Calculated properties

1. MgHfTa2N4 (space group Pmma): r2SCAN average volume per atom 10.6 Å³/atom
2. LaMnAlO4 (space group No. 143): r2SCAN+U ρ 6.12 g cm⁻³, decomposition energy (negative if stable) 44 meV per atom
3. Nb2MoTe4 (space group No. 1): r2SCAN+rVV10 average volume per atom 26.8 Å³/atom
4. Mg3Ru2In5 (space group No. 8): r2SCAN average volume per atom 23.6 Å³/atom
5. CoGaTaS5 (space group P-3m1): r2SCAN+rVV10 ρ 5.39 g cm⁻³, decomposition energy (negative if stable) 55 meV per atom, cohesive energy 4.80 eV per atom, Fermi-level density of states 0.30 per eV per atom
6. Mg3MoN4 (space group P1): DD-RSH-CAM with spin-orbit coupling calculated bandgap 2.53 eV
7. Cs2MgGe4 (space group No. 216): r2SCAN shear elastic modulus 16 GPa, E 41 GPa
8. moganite-type aluminium orthophosphate (space group No. 13): r2SCAN ΔHf -2.86 eV per atom; vs experiment: AlPO4 (phase not stated): formation enthalpy = -1733.8 kJ/mol (single crystal, 298 K)
9. Ag2SeO3 (silver(I) selenite) (space group No. 14), non-spin-polarized: r2SCAN+rVV10 average volume per atom 14.2 Å³/atom; vs experiment: Ag2SeO3 (P21/c): volume = 14.53 Å³/atom (diffraction)
10. MnF4 (manganese(IV) fluoride) (space group No. 64): r2SCAN+U average volume per atom 11.7 Å³/atom
11. Mg6ZnFe17O31N (space group No. 1): r2SCAN maximum on-site magnetic moment 3.79 Bohr magnetons, Js 0.10 T, E(lowest non-FM order) − E(FM) -364 meV per magnetic atom
12. ZrV2O6 (space group No. 12): r2SCAN+U average volume per atom 11.2 Å³/atom